First-principles data

With r2SCAN+U, we obtain for SnVO(PO4) (space group P-1) a volume of 12.7 Å3/atom.
Calculations on the (100) ordered Mg₀.₇₅Zn₀.₂₅O surface (space group Pmn2₁, #31) with r2SCAN+rVV10 yield a surface formation energy of 1.60 J/m².
Calculations on NaC₆ (space group P6/mmm, #191) with r²SCAN yield a density ρ of 2.17 g/cm³, a decomposition energy ΔEd (compound minus competing phases) of 15 meV/atom, a cohesive energy per atom of 6.67 eV per atom and a DOS at the Fermi level of 0.23 per eV per atom.
With r²SCAN, we obtain for the (210) ZrMo₇ surface (space group P4/mmm, #123) a surface formation energy of 3.07 J/m².
Calculations on MnCrTi(PO₄)₃ (space group R3c, #161) with r2SCAN+U yield a density ρ of 3.32 g/cm³ and a decomposition energy ΔEd (compound minus competing phases) of -5 meV/atom.
With optB86b-vdW, we obtain for altaite (PbTe) a net magnetic moment μ of 0.00 Bohr magnetons per atom.
With r²SCAN, we obtain for orthorhombic NdGaO₃ an E_form of -2.93 eV per atom.
Calculations on Ca₂LaRuO₆ (space group Pc, #7) with Boltzmann equation in the hybrid HSE06 (remark: without scattering by spins) yield a lattice thermal conductivity anisotropy κ_max/κ_min at room temperature (HSE06) of 1.07, a lowest principal lattice thermal conductivity κ_lat at room temperature with the HSE06 hybrid functional of 2.00 W/m-K and an orientationally averaged κph at room temperature from the BTE with HSE06 force constants of 2.09 W/m-K.
With r²SCAN, we obtain for the (110) AlHf₃N₄ surface (space group Pm-3m, #221) an E_vac − EF of 2.51 eV.
Calculations on β-NaFeO2-type CdGeN₂ with strained cells' stresses (r2SCAN) yield a longitudinal elastic modulus (AMSET input) of 263 GPa.
With r²SCAN, we obtain for CsCuZrSe₃ (space group Cmcm, #63) a volume of 27.1 Å3/atom. Experiment gives CsCuZrSe3 (Cmcm) a volume of 26.32 Å³/atom (153 K, diffraction).
With HSE06, we obtain for BaCa₂P₂ (space group P-3m1, #164) a computed band gap Eg of 2.16 eV.
With r²SCAN, we obtain for Mn5Ga2Si (space group Cmcm) an E_form of -0.23 eV per atom.
With r²SCAN, we obtain for In4SbS8 (space group F-43m) an rms group velocity of electrons at the Fermi energy of 5.63 10⁵ m/s.
Calculations on SrSiN₂ (space group P2₁/c, #14) (temperature: 300, mass of: Sr, mass: 137.3) with Boltzmann equation in r2SCAN, with Sr's mass set to 137.3 yield an average lattice thermal conductivity at room temperature (BTE, r2SCAN) with the atomic mass of one element changed of 3.95 W/m-K, a maximum directional κL at room temperature from the r2SCAN phonon Boltzmann transport equation with one element's mass modified of 5.15 W/m-K, a smallest principal component of the lattice thermal conductivity tensor at room temperature from the Boltzmann transport equation with r²SCAN and a modified mass for one element of 2.60 W/m-K, a κL,max/κL,min at room temperature (r²SCAN, BTE, mass of one element modified) of 1.98, an isotopically pure average lattice thermal conductivity at room temperature (r2SCAN, BTE, one element's mass changed) of 3.97 W/m-K and a mean relative phonon linewidth at room temperature (BTE, r2SCAN, one element's mass changed) of 1.93 %.
With HSE06 with independent particles, at long wavelengths, we obtain for Ga2SnTe (space group I-42d) a HSE06 independent-particle birefringence in the long-wavelength limit of 0.053 and a static refractive index (HSE06, independent-particle approximation) of 3.59.
With QSGW, we obtain for SiS (space group Cmc2₁, #36) a minimum direct band gap (QSGW) of 1.85 eV.
With r²SCAN, we obtain for Yb₂Cr₂C₃ (space group C2/m, #12) a shear modulus G of 59 GPa and a Young's modulus E of 153 GPa.
With r²SCAN, we obtain for Ti₅Rh₆Cu (space group Immm, #71) an E_form of -0.76 eV per atom.
Calculations on La₃InTe₆ (space group P-1, #2) with DD-RSH-CAM with spin-orbit coupling yield a computed band gap Eg of 0.85 eV.
With PBEsol, we obtain for the (041) surface of LaAg4Ga2 (space group Cmmm) a surface formation energy of 1.04 J/m².
Calculations on CuZn₂AlS₄ (space group I-42m, #121) with r²SCAN yield a lattice thermal conductivity along the a axis at room temperature from the Boltzmann transport equation with r2SCAN of 12.13 W/m-K, a lattice thermal conductivity along the b axis at room temperature (BTE, r2SCAN) of 12.13 W/m-K, a c-axis κ_lat at room temperature from first-principles Boltzmann transport (r²SCAN) of 12.28 W/m-K, a phonon mean-free-path at a normalised accumulated thermal conductivity of 0.5 at room temperature (Peierls–Boltzmann equation, r²SCAN) of 270.4 nm, a mean κ_lat at room temperature with no phonon–isotope scattering (r2SCAN phonon BTE) of 12.33 W/m-K and a four-phonon contribution to the total scattering rate of heat-carrying phonons at room temperature (BTE, r2SCAN) of 13.8 %.
Calculations on the (001) MnZr₂Se₄ surface (space group C2/m, #12) with r²SCAN yield a surface formation energy of 0.38 J/m².
With PBEsol+DMFT at 600 K, paramagnetic, with an assumed rate for phonons, we obtain for Ba4Cu3Mn2O4S4 (space group Ibam) (remark: with mostly assumed scattering) a ρ_DMFT(600 K) of 685 μΩ cm and a DMFT Seebeck coefficient at 600 K of 56.9 uV/K.